Simulation summary

HSEsol predicts that I substituting for S (6-fold site) in a sheet of Sb2S3 (under -0.5% of biaxial strain in its plane, 3.7% I) (remark: doubtful: the k-mesh, or the interpolation on it, may be too coarse) has a calculated widest gap near the Fermi level of 0.959 eV, a net spin moment of the cell of 1 μB and a largest spin moment on one atom of 0.025 μB.
DFT-HSE06 gives YScInN3 in P3m1 a calculated widest gap near the Fermi level of 2.236 eV and a calculated gap between filled and empty levels of 2.236 eV.
HSE06@PBE predicts that V_{Si} (q = 0) in Si2CN4 in Aea2 (28-atom cell) has a calculated widest gap near the Fermi level of 4.014 eV, a calculated gap between filled and empty levels of 0.284 eV, a net spin moment of the cell of 4 μB and a largest spin moment on one atom of 0.301 μB.
r2SCAN+D3(BJ) predicts that In3GaTe2Se2 in P3m1 has a calculated widest gap near the Fermi level of 0.469 eV and a calculated gap between filled and empty levels of 0.469 eV.
PBE+D3 predicts that Li_{i} (q = 0) in GaAlIn2O6 in R3 (40-atom cell) has a calculated widest gap near the Fermi level of 1.754 eV and a calculated gap between filled and empty levels of 0.000 eV.
DFT-PBEsol predicts that TiNF in I41md has a calculated widest gap near the Fermi level of 1.649 eV and a calculated gap between filled and empty levels of 1.649 eV.
DFT-HSE06 gives Pt_{Na} in In3SrNaP4 in P-43m (1 in 4) a calculated widest gap near the Fermi level of 0.651 eV, a calculated gap between filled and empty levels of 0.651 eV, a net spin moment of the cell of 1 μB and a largest spin moment on one atom of 0.214 μB.
PBE+D3(BJ) gives Al_{Sn} (site 3 of 4) in ordered SnS1.5Se0.5 in P1 (1 in 8) a calculated widest gap near the Fermi level of 0.464 eV and a calculated gap between filled and empty levels of 0.000 eV.
DFT-PBE predicts that O_{i} (q = 0) in Zr3PbO4F6 in Fm-3m (28-atom cell) (remark: doubtful: the moment doesn't fit the electron count, so bands are partly filled on this k-mesh) has a calculated widest gap near the Fermi level of 2.817 eV and a calculated gap between filled and empty levels of 0.000 eV.
DFT-HSE06 predicts that Cl substituting for Br in a sheet of LiO4Br (1 in 4) has a calculated widest gap near the Fermi level of 5.481 eV and a calculated gap between filled and empty levels of 5.481 eV.
DFT-PBE predicts that V_{Cd} (q = 0) (site 1 of 4) in Hg2Cd4SSe5 in Cm (36-atom cell) has a calculated widest gap near the Fermi level of 0.250 eV and a calculated gap between filled and empty levels of 0.000 eV.
HSE03 gives ordered Mo0.5W0.5Se2 in P-6m2 (remark: doubtful: the step to a band edge, which was taken from another method's bands, may not hold here) a calculated widest gap near the Fermi level of 1.111 eV and a calculated gap between filled and empty levels of 1.111 eV. Measurements on Mo0.5W0.5Se2 (monolayer, P63/mmc) find an optical gap of 1.57 eV (monolayer, 300 K, photoluminescence).
DFT-PBEsol predicts that I substituting for Se (next to 1 Bi and 2 Sb) in a sheet of BiSbSe2Te (1 in 8) has a calculated widest gap near the Fermi level of 0.792 eV and a calculated gap between filled and empty levels of 0.000 eV.
DFT-PBE predicts that YScGaN3 in P3m1 (under -3% of biaxial strain in the (0001) plane) has a calculated widest gap near the Fermi level of 0.749 eV and a calculated gap between filled and empty levels of 0.749 eV.
DFT-PBE gives Sn_{Al} in wurtzite aluminum monophosphide (12.5% Sn) a calculated widest gap near the Fermi level of 1.099 eV and a calculated gap between filled and empty levels of 0.000 eV. As measured, undoped AlP (F-43m) has a band gap of 2.45 eV (300 K, indirect absorption edge).
PBE+D3(BJ) gives HfZr2S6 in C2/m a calculated widest gap near the Fermi level of 0.692 eV and a calculated gap between filled and empty levels of 0.692 eV.
DFT-PBEsol predicts that Li_{Cu} in MnCuO2 in P-1 (1 in 8) has a calculated widest gap near the Fermi level of 0.461 eV and a calculated gap between filled and empty levels of 0.461 eV.
DFT-PBEsol predicts that F substituting for O (6-fold site) in hexagonal La2O3 in P-3m1 (under -1% of biaxial strain in the (0001) plane, 5.56% F) has a calculated widest gap near the Fermi level of 3.562 eV and a calculated gap between filled and empty levels of 0.000 eV. Measurements on undoped La2O3 (P-3m1) find a band gap of 6.0 eV (approximate).
PBE0@PBE predicts that AlGa2BN4 in Pm has a calculated widest gap near the Fermi level of 4.488 eV and a calculated gap between filled and empty levels of 4.488 eV.
DFT-HSE06 gives V_{Ge} (q = 0) in ordered Sn0.5Ge0.5O2 in Cmmm (24-atom cell) a calculated widest gap near the Fermi level of 0.809 eV, a calculated gap between filled and empty levels of 0.000 eV, a net spin moment of the cell of 4 μB and a largest spin moment on one atom of 0.588 μB.
DFT-HSE06 predicts that ordered PbS0.5Se0.5 in P3m1 has a calculated widest gap near the Fermi level of 1.648 eV and a calculated gap between filled and empty levels of 1.648 eV. In experiments on PbS0.5Se0.5 (alloy, Fm-3m), the band gap is 0.33 eV (300 K).
DFT-PBE predicts that V_{Si} (q = 0) in indium pyrosilicate (In2Si2O7) in C2/m (33-atom cell) has a calculated widest gap near the Fermi level of 1.410 eV and a calculated gap between filled and empty levels of 0.283 eV.
PBE+D3(BJ) predicts that AlGa2LuO6 in R3 has a calculated widest gap near the Fermi level of 3.498 eV and a calculated gap between filled and empty levels of 3.498 eV.
HSEsol gives dipotassium tetrabromopalladate (K2PdBr4) in P4/mmm (remark: doubtful) a calculated widest gap near the Fermi level of 2.573 eV. Experiment gives it an optical gap of 1.82 eV (single crystal, 8 K, optical absorption).
SCAN gives Si_{As} in Na2KAsO4 in I-42m (1 in 4) a calculated widest gap near the Fermi level of 3.903 eV and a calculated gap between filled and empty levels of 0.000 eV.
HSE06@PBE gives zinc metasilicate (ZnSiO3) in P-1 a calculated widest gap near the Fermi level of 5.111 eV and a calculated gap between filled and empty levels of 5.111 eV.
DFT-PBE gives Bi_{Mg} in wurtzite magnesium telluride in P63mc (1 in 18) a calculated widest gap near the Fermi level of 1.117 eV and a calculated gap between filled and empty levels of 0.423 eV. When undoped MgTe (β, wurtzite, P63mc) is measured, the band gap is 3.49 eV (direct).
DFT-r2SCAN predicts that Fe substituting for Ge (site 1 of 2) in GeSiO4 in Pmmm (25% Fe) has a calculated widest gap near the Fermi level of 0.963 eV and a calculated gap between filled and empty levels of 0.963 eV.
r2SCAN+rVV10 predicts that MoWS3Se in P3m1 has a calculated widest gap near the Fermi level of 0.707 eV and a calculated gap between filled and empty levels of 0.707 eV.
HSEsol predicts that V_{Tl} (q = 0) (site 2 of 2) in Tl2Cs2Cl3F3 in R3m (30-atom cell) has a calculated widest gap near the Fermi level of 1.524 eV, a calculated gap between filled and empty levels of 0.127 eV and a largest spin moment on one atom of 0.234 μB.
HSE06@PBE predicts that open-framework Si (Si24) in Cmcm has a calculated widest gap near the Fermi level of 1.003 eV and a calculated gap between filled and empty levels of 1.003 eV. Measurements on it find a band gap of 1.35 eV (Si24, quasi-direct).
DFT-PBE gives V_{O} (q = 0) in disodium selenate (Na2SeO4) in Fddd (28-atom cell) a calculated widest gap near the Fermi level of 2.846 eV and a calculated gap between filled and empty levels of 2.846 eV.